Computed values

According to GW (G0W0 from PBE), ordered Hf₀.₅Zr₀.₅O₂ (P4̄m2, #115) (under 20 GPa) has a theoretical smallest valence-to-conduction band gap at the same k-point of 6.010 eV. At the HSE06@PBE level, CsPt₂Se₃ (R3̄m, #166) ((0001) plane strained biaxially by -0.5%) shows a theoretical smallest valence-to-conduction band gap at the same k-point of 1.764 eV. At the DFT (PBE) level, GaAl2AsSb2 (Pm) shows a theoretical smallest valence-to-conduction band gap at the same k-point of 0.389 eV. According to HSE06@PBE, B1 CsCl (under uniaxial strain of +1% in the [111] direction) has a theoretical smallest valence-to-conduction band gap at the same k-point of 6.340 eV. Experiment gives unstrained CsCl (CsCl type, Pm-3m) a band gap of 8.3 eV (mostly low-temperature values). According to HSE06 hybrid DFT, KLaSn₂O₆ (P4/mmm, #123) (ε_biax = +2.4% in the (001) plane, all other strains zero) has a theoretical smallest valence-to-conduction band gap at the same k-point of 3.132 eV. At the DFT (PBEsol) level, ordered In₀.₂₅Ga₀.₅Al₀.₂₅P (Amm2, #38) ((100) plane strained biaxially by -3%) shows a theoretical smallest valence-to-conduction band gap at the same k-point of 0.908 eV. According to HSE06+D3(BJ), ordered MgSn₀.₂₅Ge₀.₂₅Si₀.₅N₂ (P1, #1) (under uniaxial strain of -2% in the [001] direction) has a theoretical smallest valence-to-conduction band gap at the same k-point of 4.280 eV. According to r2SCAN meta-GGA, LaAgOS (P3m1) (-1.6% biaxial strain in the (0001) plane) has a theoretical smallest valence-to-conduction band gap at the same k-point of 0.182 eV. At the r2SCAN+D3(BJ) level, tetragonal BiOI shows a theoretical smallest valence-to-conduction band gap at the same k-point of 2.184 eV. In the lab, it shows a smallest direct gap of 1.94 eV (298 K, optical absorption). According to GLLB-SC, Ga8Te2Se5S (P3m1) has a theoretical smallest valence-to-conduction band gap at the same k-point of 0.793 eV. According to DFT (PBEsol), NaMgAs (P4/nmm, #129) (under 0.5 GPa) has a theoretical smallest valence-to-conduction band gap at the same k-point of 1.062 eV. According to r2SCAN meta-GGA, Ga₃P₂Sb (P3m1, #156) ((0001) plane strained biaxially by -2%) has a theoretical smallest valence-to-conduction band gap at the same k-point of 0.176 eV. As measured, Ga3P2Sb (alloy, F-43m) has a band gap of 1.65 eV (film). According to DFT (PBE), double perovskite Cs₂AgInF₆ (under uniaxial strain of -1.5% in the [001] direction) has a theoretical smallest valence-to-conduction band gap at the same k-point of 2.031 eV. At the HSE06@PBE level, ordered In₀.₁₂₅Al₀.₈₇₅N (Cm, #8) shows a theoretical smallest valence-to-conduction band gap at the same k-point of 3.912 eV. According to HSE06 hybrid DFT, tetragonal ZrO₂ (uniaxially strained by +3.6% along [110], zero transverse strain) has a theoretical smallest valence-to-conduction band gap at the same k-point of 5.472 eV. Experiment gives ZrO2 (tetragonal, P42/nmc) a smallest direct gap of 5.87 eV (film, nanostructure, 5 nm layers in Al2O3 nanolaminate, Al2O3 absorption subtracted, optical transmission and reflection). According to HSE06@PBE, ordered In₀.₅Ga₀.₅P (P3m1, #156) (shear strain of +1.5% between the [112̄0] and [11̄00] directions) has a theoretical smallest valence-to-conduction band gap at the same k-point of 1.355 eV. Experimentally, unstrained In0.5Ga0.5P (alloy, F-43m) has a band gap of 1.85 eV (direct). According to HSE06@PBE, CdS (P63mc) (+1.5% biaxial strain in the (10-10) plane) has a theoretical smallest valence-to-conduction band gap at the same k-point of 1.939 eV. In experiments on unstrained CdS (zincblende, F-43m), the band gap is 2.4 eV (300 K, direct). According to PBEsol+D3(BJ), cubic perovskite BiAlO₃ (Pm3̄m, #221) (under 4 GPa) has a theoretical smallest valence-to-conduction band gap at the same k-point of 1.887 eV. According to HSE06@PBE, Cd₂InGaO₅ (P6₃/mmc, #194) ((101̄0) plane strained biaxially by +1.6%) has a theoretical smallest valence-to-conduction band gap at the same k-point of 1.504 eV. At the HSE06@PBE level, WSSe (P3m1, #156) (ε_biax = +2.4% in the (0001) plane, all other strains zero) shows a theoretical smallest valence-to-conduction band gap at the same k-point of 1.428 eV. Experiment gives WSSe (alloy, P63/mmc) an optical gap of 1.77 eV (1 layer, micro-photoluminescence peak). According to PBE0@PBE, WO3 (Pm-3m) (-1% biaxial strain in the (001) plane) has a theoretical smallest valence-to-conduction band gap at the same k-point of 3.823 eV. In experiments on unstrained WO3 (P21/c), the smallest direct gap is 3.5 eV (direct optical gap, photoelectrochemical). According to DFT (PBEsol), ZnInGaTe₄ (C2, #5) ((001) plane strained biaxially by -1.5%) has a theoretical smallest valence-to-conduction band gap at the same k-point of 0.855 eV. At the HSE06@PBE level, GaS (R3̄m, #166) (under uniaxial strain of -3% in the [11̄00] direction) shows a theoretical smallest valence-to-conduction band gap at the same k-point of 2.503 eV. In experiments on GaS (3-layer polytype, R-3m), the band gap is 2.55 eV (film, room-temperature photoluminescence). At the HSE06@PBE level, AlB5N3As3 (C2) (on the lattice of AlB5N3P3) shows a theoretical smallest valence-to-conduction band gap at the same k-point of 2.107 eV.